## Ti₂WCu₆ (P6/mmm), at 4.5 GPa
DFT-r2SCAN results
length of lattice vector a: 7.237 angstrom
lattice parameter c: 2.504 angstrom
ρ_calc: 9.664 g cm⁻³
mean nearest-neighbour (NN) spacing: 2.441 angstrom
mean distance d_avg of the 14 nearest atoms from the W site: 2.686 angstrom

## SrTiNiAs2 (I-4m2)
DFT-r2SCAN results
length of lattice vector a: 3.968 angstrom
lattice parameter c: 12.92 angstrom
ρ_calc: 5.617 g cm⁻³
mean nearest-neighbour (NN) spacing: 2.634 angstrom

## Ti5Al2C3 (R-3m), -1% biaxial strain in the (11-20) plane
DFT-r2SCAN results
length of lattice vector a: 3.044 angstrom
lattice parameter c: 48.04 angstrom
ρ_calc: 4.226 g cm⁻³
mean nearest-neighbour (NN) spacing: 2.238 angstrom
shortest Ti nearest-neighbour distance: 2.056 angstrom
maximum first-shell bond length around titanium: 2.189 angstrom
observed: unstrained Ti5Al2C3 (R-3m): a = 3.064, c = 48.23 Å (powder, X-ray diffraction)

## Pd₃Te₈ (R-3), +1.6% uniaxial strain along [0001]
DFT-r2SCAN results
length of lattice vector a: 9.447 angstrom
lattice parameter c: 10.98 angstrom
ρ_calc: 7.866 g cm⁻³
mean nearest-neighbour (NN) spacing: 2.689 angstrom
shortest Te nearest-neighbour distance: 2.674 angstrom
maximum first-shell bond length around tellurium: 3.212 angstrom